CuInTe2 [I-42d]
functional: PBEsol
volume: 29.6 Å³/atom
measured: volume = 29.33 Å³/atom (diffraction)

anti-Th3P4-type La4Sb3, uniaxial strain ε = -2.4% along [111]
functional: revTPSS
density of states within about 0.4 eV of the Fermi level: 0.919 states/eV per atom